According to HSE06@PBE, NbInO2S2 (#4) (-1.6% biaxial strain in the (001) plane) has a calculated energy gap of 2.7 eV. According to WC, InH2F (P4/mmm) has a calculated energy gap of 0.0 eV. According to PBEsol, Ge5Si (P3m1) (at 0.5 GPa) has a calculated energy gap of 0.3 eV. According to B3LYP, inverse perovskite PbBa3O (-2.4% biaxial strain in the (001) plane, other dimensions held) has a calculated energy gap of 0.5 eV. At the HSE06@PBE level, WHfO5 (#6) (+3.6% shear strain between [010] and [001]) shows a calculated energy gap of 3.3 eV. At the r²SCAN level, ZnSb2P2I2 (R3m) shows a calculated energy gap of 0.0 eV. According to HSE06@PBE, corundum-type In2O3 (R-3c) (+1% biaxial strain in the (10-10) plane) has a calculated energy gap of 2.3 eV. When unstrained In2O3 (corundum type, R-3c) is measured, the band gap is 3.0 eV (approximate). At the PBE level, Cs2PdCl4 (P4/mmm) shows a calculated energy gap of 1.7 eV. According to PBEsol, Sn2TaSc (#31) has a calculated energy gap of 0.0 eV. According to PBE, In6PAs4Sb (#146) (-0.5% uniaxial strain along [1-100]) has a calculated energy gap of 0.0 eV. According to r²SCAN, In2Cu2S3Se (#5) (+1% uniaxial strain along [010], other dimensions held) has a calculated energy gap of 0.3 eV. When CuInSe0.5S1.5 (alloy, I-42d) is measured, the band gap is 1.33 eV (film, 295 K, optical transmission). According to HSE06@PBE, AlBNP (P-6m2) (at 1 GPa) has a calculated energy gap of 1.2 eV. According to LDA (VWN), 4H-CdI2 (#186) has a calculated energy gap of 1.9 eV. As measured, it has a band gap of 3.2 eV (an indirect gap, at an unstated temperature, by optical absorption, on a single crystal). At the PBE0@PBE level, Zr3HfO8 (#38) shows a calculated energy gap of 6.9 eV. According to GLLB-SC, 2H-MoTe2 (P63/mmc) (+1.5% uniaxial strain along [11-20]) has a calculated energy gap of 1.2 eV. In the lab, unstrained MoTe2 (P63/mmc) shows a band gap of 1.0 eV (indirect, bulk). At the PBEsol level, In2Ga2AlP5 (Cm) (+2% biaxial strain in the (010) plane, other dimensions held) shows a calculated energy gap of 1.0 eV.